Computed values

## CoPtAl2 [P4/mmm], +2% biaxial strain in the (001) plane
PBE results
ε_zz (z normal to the (001) plane): -2.171 %

## Cu2O [Pn-3m]
r2SCAN results
cell volume per atom: 12.9 Å3/atom
lab value: volume = 12.97 Å³/atom (diffraction)

## monoclinic MoNbS3 [P2_1/m, No. 11], applied [001]–[010] shear of +1.5%
r2SCAN results
near-Fermi-level density of states (DOS, window half-width ≈ 0.2 eV): 0.325 states/eV per atom
ΔE vs. the undeformed cell: 0.720 meV/atom
shear stress component: 0.878 GPa

## rhombohedral Fe2BiScO6 [R3, No. 146]
r2SCAN results
magnetic moment per atom: 0.00 μB per atom